Simulation summary

Measurements on CsYZnSe3 (Cmcm) find an optical gap of 2.29 eV (orthorhombic, (001) face). At the r²SCAN level, CsYZnSe3 (Cmcm) shows a computed Eg^dir of 2.64 eV.
According to r2SCAN+D4, Cr₂GaC (chromium gallium carbide) (P6₃/mmc) has a volume per atom of 11.7 Å³/atom.
Experimentally, TbInO3 (P63cm) has a volume of 14.14 Å³/atom (273 K, diffraction). According to optB86b-vdW, h-terbium indate has a volume per atom of 14.2 Å³/atom.
Measurements on Ca3ZrSi2O9 (P21/c) find a refractive index of 1.658 (baghdadite, at 589 nm, middle principal value). At the r²SCAN level, Ca₃ZrSi₂O₉ (P2₁/c) (structure from r2SCAN with the rVV10 vdW correction) (remark: of the electrons alone, at long wavelengths) shows a refractive index n of 1.77 and a birefringence δ of 0.0263.
According to HSE06+D3, K₃Cu₃Th₂S₇ (Cmcm) has a lattice parameter a of 4.003 angstrom, a lattice parameter b of 13.636 angstrom and a unit cell dimension c of 24.354 angstrom.
In the lab, Cu2NiSn (Fm-3m) shows a volume of 13.26 Å³/atom (diffraction). At the BEEF-vdW level, Heusler Cu₂NiSn shows a volume per atom of 14.4 Å³/atom.
At the r²SCAN level, K2Si4O9 (P63/m) shows a binding energy per atom relative to free atoms of 5.92 eV/atom.
As measured, TaC (Fm-3m) has a volume of 11.04 Å³/atom (diffraction). According to BEEF-vdW, B1 tantalum carbide has a volume per atom of 11.2 Å³/atom.
As measured, C (Fd-3m) has a zone-centre LO phonon of 1332 cm⁻¹ (diamond). According to PET-OMAD, harmonic, on a structure that the potential relaxed and DFT didn't, diamond (carbon) (remark: the same as without the splitting, since it has no polar mode) has a maximum phonon frequency at Γ with the non-analytical term correction of 1279 1/cm.
When RbI (Fm-3m) is measured, the highest zone-centre phonon is 76 cm⁻¹ (film, far-infrared transmission). At the optB88-vdW level, rock-salt RbI (Fm-3m) (remark: without LO-TO splitting) shows a top zone-centre optical mode of 81 1/cm.
Experiment gives Au (Fm-3m) a C44 of 42 GPa (cubic, single crystal, 296.5 K). According to r2SCANh, Au (Fm-3m) has an elastic modulus C33 of 168 GPa, an elastic modulus C44 of 28.4 GPa and an elastic modulus C66 of 28.4 GPa.
When CoGa3 (P42/mnm) is measured, the volume is 15.60 Å³/atom (diffraction). At the r2SCAN0 level, CoGa3 (P42/mnm) shows a volume per atom of 15.5 Å³/atom.
When B4C (R-3m) is measured, the band gap is 2.1 eV (rhombohedral, 298 K, listed as direct). According to r2SCAN0, rhombohedral boron carbide has a computed Eg^dir of 3.44 eV.
When HgF2 (Fm-3m) is measured, the formation enthalpy is -100 kcal/mol (298 K). According to PET-OMATPES (a learned potential that was trained on r2SCAN), at its own relaxed structure and not DFT's, HgF2 (Fm-3m) has a formation energy per atom of -1.60 eV/atom.
As measured, CdGeAs2 (I-42d) has a C33 of 83.4 GPa (tetragonal, single crystal, 298 K), a C44 of 42.1 GPa (chalcopyrite, single crystal, 290 K, ultrasonic wave velocity) and a C66 of 42.3 GPa (single crystal). According to HSE, chalcopyrite cadmium germanium arsenide has an elastic modulus C33 of 83.7 GPa, an elastic modulus C44 of 43.5 GPa and an elastic modulus C66 of 40.9 GPa.
As measured, SnGeS3 (P21/c) has a volume of 24.47 Å³/atom (diffraction). According to HSEsol, SnGeS₃ (P2₁/c) has a volume per atom of 25.1 Å³/atom.
In experiments on YbP (Fm-3m), the volume is 21.39 Å³/atom (diffraction). At the r2SCAN+D3 level, NaCl-type ytterbium phosphide shows a volume per atom of 21.6 Å³/atom.
In experiments on RbBO2 (R-3c), the formation enthalpy is -971 kJ/mol (298 K). At the r2SCANh level, RbBO₂ (rubidium metaborate) (R3̄c) shows a formation energy per atom of -2.45 eV/atom.
As measured, NaI (Fm-3m) has a volume of 33.90 Å³/atom (diffraction). At the GGA-PBEsol level, NaI (sodium iodide) (Fm3̄m) shows a volume per atom of 33.0 Å³/atom.
Measurements on PbHfO3 (Pbam) find a = 5.84, b = 11.706, c = 8.175 Å (powder neutron diffraction, on the paper's own axes). At the r2SCAN+rVV10 level, PbHfO3 (Pbam) shows a lattice parameter a of 5.837 angstrom, a lattice parameter b of 11.704 angstrom and a unit cell dimension c of 8.156 angstrom.
When CsPbCl3 (Pm-3m) is measured, a = 5.605 Å (perovskite, high-temperature form, above 47 C). At the BLYP level, α-cesium lead chloride shows a lattice parameter a of 5.845 angstrom.
According to r2SCAN+D4, Sr₂YTaO₆ (strontium yttrium tantalate) (P2₁/c) has a lattice parameter a of 5.797 angstrom, a lattice parameter b of 5.873 angstrom, a unit cell dimension c of 10.052 angstrom and a unit-cell angle β of 125.03 deg.
According to HSE, KNb₃O₈ (potassium triniobate) (Cmcm) (remark: the highest of several in any direction) has an ωLO(Γ) of 1028 1/cm.
At the RPBE level, CaCuP₂O₇ (P2₁/c) shows a computed bandgap of 0.91 eV.